Simulation summary

Calculations on V2Mo2O11 (space group R-3m, No. 166) with r²SCAN+U yield an average volume per atom of 14.1 Å³/atom.
With r²SCAN+rVV10, we obtain for Ag2MgSiSe4 (space group I-42m, No. 121) an average volume per atom of 24.8 Å³/atom.
With r²SCAN+U, we obtain for LiNiPO4 (space group Pnma) an average volume per atom of 9.8 Å³/atom. Experimentally, it has a volume of 9.81 Å³/atom (diffraction).
Calculations on PrMgGa (space group P-62m, No. 189) with DFT (r2SCAN) yield an average volume per atom of 24.7 Å³/atom. In experiments on it, the volume is 24.39 Å³/atom (diffraction).
Calculations on alpha-MoGe2 with DFT (r2SCAN) yield an average volume per atom of 15.7 Å³/atom. When it is measured, the volume is 15.65 Å³/atom (diffraction).
With r²SCAN+U, we obtain for HfVO4 (space group P2/c) an average volume per atom of 10.3 Å³/atom.
Calculations on CeNiGa6 (space group P4/mmm, No. 123) with DFT (r2SCAN) yield an average volume per atom of 17.7 Å³/atom.
Calculations on Ta2ZnGa2Al3 (space group P-4m2, No. 115) with DFT (r2SCAN) yield an average volume per atom of 15.4 Å³/atom.
With r²SCANh, we obtain for Ba2Sc2O5 (space group Pbam, No. 55) an average volume per atom of 15.6 Å³/atom.
With DFT (r2SCAN), we obtain for K6SrBr8 (space group Fm-3m, No. 225) an average volume per atom of 38.5 Å³/atom.
Calculations on In2Se2S (space group I41md, No. 109) with DFT (r2SCAN) yield an average volume per atom of 34.0 Å³/atom.
With DFT (r2SCAN), we obtain for Li2HgSnSe4 (space group I-42m) an average volume per atom of 26.2 Å³/atom.